Simulation summary

[r2SCAN+U] V6Ti4TlCsO24 [P21]: theoretical electronic band gap = 2.88 eV
[r2SCAN] AlScLu2O6 [P21/c]: shear modulus of elasticity = 106 GPa, Young modulus = 270 GPa
[HSE06 with spin-orbit coupling] Ga(IO3)3 [P63]: HSE06 band-gap energy (SOC included) = 4.90 eV, HSE06 spin-splitting energy ΔE at the VBM = 11 meV, HSE06 valence-band-edge Rashba constant = 0.06 eV Å, HSE06 share of the spin texture along one axis near the VBM = 66 %, overall proportion of VBM spin polarization along one axis from HSE06 = 36 %, CBM spin splitting (HSE06) = 9 meV; vs experiment: optical gap 3.94 eV (at an unstated temperature, by optical measurement)
[r2SCAN] ZnBe4Te5 [R3m], temperature: 300: lattice thermal conductivity along the most conductive direction at 300 K (BTE, r2SCAN) = 26.92 W/(m·K), r2SCAN-BTE orientationally averaged lattice thermal conductivity at 300 K in the isotopically pure limit = 27.61 W/(m·K), four-phonon scattering rate of heat-carrying phonons normalized to their total rate at 300 K (Boltzmann equation, r2SCAN functional) = 11.2 %, phonon MFP at 50% of cumulative κ_L at 300 K from the Boltzmann transport equation with r2SCAN = 83.1 nm, κ_L along a at 300 K (BTE, r2SCAN) = 26.92 W/(m·K), b-axis lattice thermal conductivity at 300 K from the Boltzmann transport equation with r2SCAN = 26.92 W/(m·K)